Computed values

Compound & Space group & Method & Remark & Formation energy from the elements [eV per atom] & experimental value \\
\hline
Au3Cu3Sn5Bi & P3m1 & LAK & doubtful: it includes the strain energy of another functional's geometry & 0.10 & - \\
MgCu3O4 & No. 156 & PW91 & doubtful: it includes the strain energy of another functional's geometry & -0.95 & - \\
ZrTiO4 & No. 31 & SevenNet-l3i5 (machine-learned potential) & - & -3.12 & ZrTiO4 (alloy, Pbcn): formation enthalpy = -2024 kJ/mol (298 K, oxide-melt solution calorimetry) \\
AlB3N4 & Pmm2 & LDA & doubtful: it includes the strain energy of another functional's geometry & -1.30 & - \\
MnTi2S2Se2 & No. 12 & revPBE & doubtful: it includes the strain energy of another functional's geometry & -1.06 & - \\
SrFeCdBi & No. 139 & MACE-MPA-0 (machine-learned potential) & - & -0.04 & - \\
MgAg2Au & No. 225 & PBEsol & - & -0.24 & - \\
NaLiMn2Se4 & No. 6 & PBE & - & -0.57 & - \\
Cd2Zn3Se2Te3 & Cm & BLYP & doubtful: it includes the strain energy of another functional's geometry & -0.58 & - \\
LaReZn2 & P4/mmm & PBE & doubtful: it includes the strain energy of another functional's geometry & 0.24 & - \\
AgAlMo2O8 & P2 & SCAN & doubtful: it includes the strain energy of another functional's geometry & -2.11 & - \\
KNO2 & No. 44 & PBEsol+D3(BJ) & doubtful: it includes the strain energy of another functional's geometry & -1.06 & KNO2 (rhombic): formation enthalpy = -88.39 kcal/mol, or -0.9582 eV/atom (298 K) \\